First-principles data

| Compound | Space group | observed | Method | Remark | Result |
|---|---|---|---|---|---|
| LiCoPO4 | R-3, rhombohedral | LiCoPO4 (Pnma): optical gap = 4.6 eV (powder, main absorption edge in diffuse reflectance) | PBE | not the ground state; doubtful | calculated band gap 0.6 eV |
| HfZrSi2O8 | C222 | - | PBE | - | energy of formation -2.9 eV per atom |
| In3BP4 | P-43m, cubic | - | GW (G0W0@PBE) | - | calculated smallest direct gap 1.391 eV |
| WMoS3O | Imma | - | r2SCAN | doubtful: the cells may differ in a second way, such as a distortion that only some of them made, so their differences needn't come from the stated change | energy relative to the Amm2 order 61.03 meV/atom |